First-principles data

chalcopyrite CuGaSe2 (space group I-42d)
functional: MACE-MPA-0 (machine-learned potential)
volume: 23 Å³ per atom
expt.: volume 21.76 Å³/atom (293 K, diffraction)

tetragonal Sr2MgMoO6, uniaxial strain ε = -1.2% along [100]
functional: PET-OMat-S (machine-learned potential)
volume: 13 Å³ per atom
expt.: unstrained Sr2MgMoO6 (P-1): volume 12.29 Å³/atom (diffraction)

GeSi7C7Sn (space group P3m1, no. 156), uniaxial strain ε = -0.5% along [0001]
functional: MACE-MPA-0 (machine-learned potential)
volume: 12 Å³ per atom

Ga2ScAlO6 (space group R3, no. 146), R3 atomic arrangement with 12% mixed pairs
functional: SevenNet-0 (machine-learned potential)
volume: 10 Å³ per atom

SnSiGe2 (space group R3m), +1% biaxial strain in the (10-10) plane
functional: PET-OMAD-S (machine-learned potential)
volume: 25 Å³ per atom

Hg7S4Se3 (space group R3m)
functional: PET-MAD-S 1.6+D3(BJ) (machine-learned potential)
volume: 27 Å³ per atom

NiAs-type MoN (space group P6_3/mmc, no. 194), uniaxial strain ε = +1.5% along [0001]
functional: SevenNet-l3i5 (machine-learned potential)
volume: 10 Å³ per atom
expt.: unstrained MoN (P63mc): volume 10.01 Å³/atom (diffraction)

NaNbO3 (space group R3m), +1.5% biaxial strain in the (0001) plane
functional: PW91
volume: 13 Å³ per atom
expt.: unstrained NaNbO3 (Pbcm): volume 11.89 Å³/atom (diffraction)

ordered Cd0.5Zn0.5Te (space group I-42d, no. 122)
functional: GGA-PBE
remark: doubtful: the cell may not be fully relaxed
volume: 33 Å³ per atom

HfMoN2 (space group P-6m2, no. 187), uniaxial strain ε = +0.8% along [1-100]
functional: PET-OMat-S (machine-learned potential)
volume: 13 Å³ per atom

Sc4InN5 (space group R-3m)
functional: GGA-PBE
volume: 12 Å³ per atom

EuGe2-type CaSi2, -0.75% equibiaxial strain in (11-20)
functional: MACE-MPA-0 (machine-learned potential)
volume: 21 Å³ per atom
expt.: unstrained CaSi2 (P-3m1): volume 22.25 Å³/atom (diffraction)

InGe (space group Pm-3m, no. 221)
functional: MACE-MPA-0 (machine-learned potential)
volume: 23 Å³ per atom

WC-type NbN (space group P-6m2, no. 187)
functional: GGA-PBE
volume: 11 Å³ per atom
expt.: volume 10.44 Å³/atom (diffraction)

Ir (space group P6_3/mmc, no. 194)
functional: r2SCAN+rVV10
volume: 14 Å³ per atom
expt.: Ir (Fm-3m): volume 14.15 Å³/atom (diffraction)

Ti2N2O (space group Cmc2_1, no. 36)
functional: GGA-PBEsol
volume: 16 Å³ per atom